{"formula": "Sr2CuO3", "sg": "Immm", "case": "-1.2% biaxial strain in the (001) plane", "xc": "DFT-r2SCAN", "unit-cell edge length a [Å]": 3.468, "b lattice parameter [Å]": 3.882, "length of lattice vector c [Å]": 12.69, "ρ_calc [g cm⁻³]": 5.577, "average nearest-neighbour interatomic distance [Å]": 2.140, "minimum first-shell coordination distance d_min of O [Å]": 1.941, "experiment": "Sr2CuO3 (Immm): a = 3.503, b = 3.916, c = 12.716 Å (diffraction, on the paper's own axes)"}
{"formula": "orthorhombic TaMo2VSi4", "sg": "Pmm2, #25", "xc": "DFT-r2SCAN", "V/N [Å^3/atom]": 14.6}
{"formula": "C15 ZrCo2", "case": "-1.6% axial strain in the [001] direction", "xc": "DFT-r2SCAN", "DOS within ~0.2 eV of E_F [states/eV per atom]": 1.203, "ħω_p (directional average) [eV]": 3.881, "unscreened plasma energy in the basal plane [eV]": 3.889, "ω_p ∥ c [eV]": 3.866, "direction-averaged ρλ [10⁻¹⁶ Ω m²]": 8.438, "ρλ perpendicular to the c-axis [10⁻¹⁶ Ω m²]": 8.377}
{"formula": "tetragonal NiCu2", "sg": "I4/mmm, #139", "case": "uniaxial [110] strain of -2.4%, laterally clamped", "xc": "optPBE-vdW", "theoretical energy gap [eV]": 0.00}